{"formula": "Mg2NbN3", "sg": "C2/c", "xc": "G0W0 with spin-orbit coupling", "calculated VBM–CBM gap [eV]": 2.0}
{"formula": "double perovskite Ba2MnO6W(110)", "sg": "Fm-3m", "case": "on: anion", "xc": "r2SCAN+U", "ΔE_H* (anion site) [eV]": -0.03}
{"formula": "Al2Au2Tb", "sg": "P4/nmm", "xc": "DFT (r2SCAN)", "bulk elastic modulus [GPa]": 114}
{"formula": "La2N", "sg": "R-3m", "xc": "r2SCAN+D4", "net spin moment [Bohr magnetons per atom]": 0.3}
{"formula": "Ge2O6Zr", "sg": "P-31m", "xc": "G₀W₀@r2SCAN, before the exciton", "one-shot GW bandgap before subtracting the exciton binding energy [eV]": 5.88}
{"formula": "CaCdSe2(111)", "sg": "P-4m2", "xc": "r2SCAN+rVV10", "surface energy [J/m^2]": 0.6}
{"formula": "Cu7Cr8SnO32", "sg": "P-1", "xc": "r2SCAN+U", "mass density [g/cc]": 4.21, "formation energy with respect to competing phases [meV/atom]": 27, "density of states at the Fermi level [per eV per atom]": 0.12}
{"formula": "BaGeZn", "sg": "P63/mmc", "observed": "volume 27.68 Å³/atom (diffraction)", "xc": "r2SCAN+rVV10", "mean atomic volume [Å^3/atom]": 27}
{"formula": "Ga2O9V4", "sg": "C2/c", "xc": "r2SCAN+U", "net spin moment [Bohr magnetons per atom]": 0.0}
{"formula": "O4Sn3", "sg": "P21/c", "case": "start: r²SCAN", "observed": "O4Sn3 (P21/c): band gap 2.46 eV (powder, nanostructure, UV-vis diffuse reflectance)", "xc": "GW (G₀W₀@r2SCAN)", "calculated VBM–CBM gap [eV]": 3.4}
{"formula": "Mo3Si3W2", "sg": "Ibam", "xc": "DFT (r2SCAN)", "elongation of the crystal's equilibrium form": 1.05, "flatness of the equilibrium crystal shape": 1.035, "area-averaged γ of the equilibrium crystal shape (ECS) [J/m^2]": 2.50, "E_form (5 nm NP) [eV per atom]": -0.031, "particle sphericity from the Wulff construction": 0.97}
{"formula": "Al2SSi", "sg": "I-42d", "xc": "r2SCAN+rVV10", "mass density [g/cc]": 2.20, "formation energy with respect to competing phases [meV/atom]": 92, "cohesive energy (E_coh) [eV per atom]": 4.28}
{"formula": "PSe2Zr2", "sg": "R-3m", "xc": "r2SCAN+rVV10", "mean atomic volume [Å^3/atom]": 22}
{"formula": "CuGaNi3", "sg": "Pnma", "xc": "DFT (r2SCAN)", "mean atomic volume [Å^3/atom]": 11}
{"formula": "Fe3Hf2Tc", "sg": "P63/mmc", "xc": "DFT (r2SCAN)", "net spin moment [Bohr magnetons per atom]": 0.0}
{"formula": "thortveitite-type As2Ca2O7", "sg": "C2/m", "xc": "HSE06 with spin-orbit coupling where it matters, over all directions", "conduction-band effective mass [m_0]": 0.52}